Q: What does HSEsol give for XA-type Fe2CoSi?
A: The net spin moment is 1.5 μB per atom.
In the lab, Fe2CoSi (F-43m) shows a saturation moment per atom of 1.248 μB (inverse Heusler Xa (Hg2CuTi type)).

Task: estimate the DFT (r2SCAN) result for KErO2 (R-3m) (uniaxial strain ∥ [0001]: +0.8%).
Answer: net spin moment 0.8 μB per atom

Task: estimate the LAK result for W2V2STe7 (P3m1) ((0001) plane strained biaxially by +2%).
Answer: net spin moment 0.2 μB per atom

Q: What does DFT (r2SCAN) give for GeFe2O4 (Fd-3m) ((111) plane strained biaxially by -2%)?
A: The net spin moment is 1.1 μB per atom.

Q: What does DFT (PBEsol) give for UCo2Si2 (Fmmm) (+3% (001) biaxial strain, out-of-plane dimension fixed)?
A: The net spin moment is 0.2 μB per atom.

Q: What does v2-sregTM give for CoAgAu5 (R3m) (magnetic moments reversed on every other (11-20) plane)?
A: The net spin moment is 0.0 μB per atom.

Q: What does HSE12s give for Mn3Sn (P63/mmc) (4 GPa)?
A: The net spin moment is 2.8 μB per atom.

Q: What does rev-vdW-DF2 give for CrSCl (Pmmn) ((001) plane strained biaxially by +0.5%)?
A: The net spin moment is 1.0 μB per atom.

Task: estimate the DFT (PBEsol) result for Fe2Si (P-3m1).
Answer: net spin moment 0.7 μB per atom

Q: What does DFT (r2SCAN) give for Fe3Ge (Pm-3n)?
A: The net spin moment is 2.0 μB per atom.
When Fe3Ge (Ni3Sn type (D019), P63/mmc) is measured, the saturation moment per atom is 1.65 μB (extrapolated to 0 K).

Task: estimate the DFT (PBEsol) result for H4Pb2CuO4Br2 (P4mm).
Answer: net spin moment 0.1 μB per atom

Q: What does DFT (LDA) give for Rb2VCl2Br4 (I4/mmm) (120° spiral magnetic order)?
A: The net spin moment is 0.0 μB per atom.